{"compound": "Zr4MoGe3", "space_group": "P-31m", "method": "r²SCAN", "volume [A^3/atom]": 19}
{"compound": "Si3F10", "space_group": "P1, #1", "method": "DD-r2SCANH", "theoretical VBM–CBM gap [eV]": 6.1}
{"compound": "Zn5Ga12O2N14", "space_group": "Imm2, #44", "method": "r²SCAN", "shear modulus μ [GPa]": 33, "Young's modulus (Y) [GPa]": 90}
{"compound": "MgAlBiTe", "space_group": "R3m, #160", "method": "G₀W₀@r2SCAN, with spin-orbit coupling where it matters, at 300 K", "valence-band density of states mass from G₀W₀ [m_0]": 0.27}
{"compound": "Fe2VAl", "space_group": "Fm-3m, #225", "method": "Boltzmann equation in r2SCAN", "coherence fraction κ_C/(κ_P + κ_C) at 300 K from r2SCAN BTE calculations [%]": 0.16, "ratio of largest to smallest principal lattice thermal conductivity at 300 K from the phonon Boltzmann equation at the r²SCAN level": 1.00, "lowest directional κ_L at 300 K (r2SCAN, phonon BTE) [W m-1 K-1]": 89.46, "mean fractional phonon linewidth at T = 300 K from r²SCAN Boltzmann transport calculations [%]": 0.16, "average lattice thermal conductivity at 300 K (r2SCAN) [W m-1 K-1]": 89.46, "experimental value": "thermal conductivity = 22.8 W/(m K) (polycrystal, 300 K, less the electrons' part, measured total less the Wiedemann-Franz part)"}
{"compound": "BiAsO4", "space_group": "P21/c", "method": "r²SCAN", "r2SCAN high-frequency relative permittivity": 4.59}
{"compound": "CoRu", "space_group": "Pmma, #51", "method": "r²SCAN", "E_form [eV/atom]": 0.2}
{"compound": "La3Pd8Sb4", "space_group": "Fm-3m, #225", "method": "r²SCAN", "bulk modulus B [GPa]": 109}
{"compound": "Ni3N", "space_group": "P6322", "method": "r²SCAN", "E_form [eV/atom]": 0.0}
{"compound": "lanthanum fluoride sulfide", "space_group": "P4/nmm, #129", "method": "r²SCAN", "theoretical VBM–CBM gap [eV]": 1.9, "experimental value": "band gap = 2.71 eV (powder, diffuse reflectance)"}
{"compound": "V2Fe4GeSi", "space_group": "Pmmm, #47", "method": "r²SCAN", "largest atom-resolved magnetic moment [Bohr magnetons]": 2.59, "magnetization [T]": 1.06, "magnitude of the spin polarization at the Fermi level [%]": 10, "energy change from FM to the most stable non-FM ordering [meV per magnetic atom]": 72}
{"compound": "Pr2Zn4AsSe3S2", "space_group": "R3m, #160", "method": "GGA-PBEsol", "shear modulus μ [GPa]": 32, "Young's modulus (Y) [GPa]": 83}
{"compound": "Be7Al2SiB2O15", "space_group": "R3m", "method": "HSE", "theoretical minimum direct band gap [eV]": 6.60}
{"compound": "hexagonal GST-147", "method": "r2SCAN+rVV10", "E_form [eV/atom]": -0.1, "experimental value": "formation enthalpy = -135.32 kJ/mol (layered tetradymite-like, 298 K, silver-saturated, extrapolated from 455-505 K, EMF of galvanic cells)"}
{"compound": "ordered In0.2Ga0.8N", "space_group": "I-4m2, #119", "system": "temperature: 300", "method": "HSE", "κ_ph at 300 K along the most thermally conductive direction, from the BTE at the HSE06 level [W m-1 K-1]": 111.49, "isotopically pure mean κ_L at 300 K (HSE06, BTE) [W m-1 K-1]": 109.36, "four-phonon scattering rate normalized to the total rate for heat-carrying phonons at 300 K (BTE at the HSE06 level) [%]": 5.0, "Λ at κ_cum/κ_L = 0.5 (HSE06 phonon BTE, 300 K) [nm]": 164.9, "κ_ph(300 K) along a from HSE06 Boltzmann transport calculations [W m-1 K-1]": 111.49, "κ_ph,b (300 K, HSE06 BTE) [W m-1 K-1]": 111.49, "experimental value": "In0.2Ga0.8N (alloy, P63mc): thermal conductivity = 4.7 W/(m K) (film, doped, 125 nm, along c, 295 K, time-domain thermoreflectance)"}
{"compound": "Ba4Ga10Sn13", "space_group": "I-43m", "method": "r²SCAN", "net spin moment [μB/atom]": 0.0}